Computed values

Ag5Se2Cl (C2/m, no. 12) was studied in PET-OMat-S (machine-learned potential), where its V/N equals 22.1 Å3/atom.
Within PBEsol, V5Pt7 (C2/m) is found to have a V/N of 14.0 Å3/atom.
SrRuFeP2 (I-4m2, no. 119) was studied in PET-OMat-S (machine-learned potential), where its V/N equals 17.7 Å3/atom.
Mg5ZnSe3Te3 (P3m1, no. 156) (-1.5% biaxial strain in the (11-20) plane) was studied in PBEsol, where its V/N equals 28.4 Å3/atom.
Within r2SCAN, Pb3SnSe4 (C2/m, no. 12) is found to have a V/N of 29.0 Å3/atom.
LiS2 (Pa-3) was studied in r2SCAN-L, where its V/N equals 18.2 Å3/atom.
ZrTaAg8 (Cmmm, no. 65) was studied in r2SCAN, where its V/N equals 17.8 Å3/atom.
Ge3S2Te4 (P3m1) (at 2 GPa) was studied in LDA, where its V/N equals 22.9 Å3/atom.
Cd2Zn4S5Te (P3) was studied in r2SCAN, where its V/N equals 22.7 Å3/atom.
Bi2Ge3O9 (P6_3/m, no. 176) (-3.6% biaxial strain in the (11-20) plane) was studied in PET-OMAD-S+D3(BJ) (machine-learned potential), where its V/N equals 13.7 Å3/atom. When unstrained Bi2Ge3O9 (P63/m) is measured, the volume is 14.86 Å³/atom (diffraction).
Within r2SCAN, Co2AuCuSn4 (P-3m1, no. 164) is found to have a V/N of 18.4 Å3/atom.
La4PdO7 (C2/m, no. 12) (+0.5% uniaxial strain along [001]) was studied in HSE06, where its V/N equals 15.4 Å3/atom. Experiment gives unstrained La4PdO7 (C2/m) a volume of 15.51 Å³/atom (diffraction).
Within vdW-DF3-opt1, TiNb3P4 (Pmm2, no. 25) is found to have a V/N of 15.0 Å3/atom.
Within MACE-MPA-0 (machine-learned potential), LaIrAs (I4_1md, no. 109) (-1.5% uniaxial strain along [100]) is found to have a V/N of 22.2 Å3/atom.
rock-salt InN (Fm-3m) (-2.4% biaxial strain in the (001) plane) was studied in GFN1-xTB (tight binding), where its V/N equals 13.8 Å3/atom. Experiment gives unstrained InN (P63mc) a volume of 15.39 Å³/atom (diffraction).
Within r2SCAN, ordered InP0.5As0.5 (P-3m1, no. 164) is found to have a V/N of 22.2 Å3/atom.